Crystal & Space group & observed & Functional & Remark & Result \\
\hline
Ag$_{12}$Ga$_3$Au & No. 42 & - & HSE & - & energy of formation -0.03 eV/atom \\
spinel MgFe$_2$O$_4$ & - & bulk modulus 170.5 GPa (spinel, 300 K, powder XRD equation of state) & PET-OMat-S (machine-learned potential) & not the ground state & bulk modulus 155 GPa \\
Mg$_3$Pt$_2$Cd$_2$ & No. 166 & - & optPBE-vdW & - & volume 19.7 Å³/atom \\
BPH$_5$Br & No. 36 & - & MS0 & - & calculated band gap 5.48 eV \\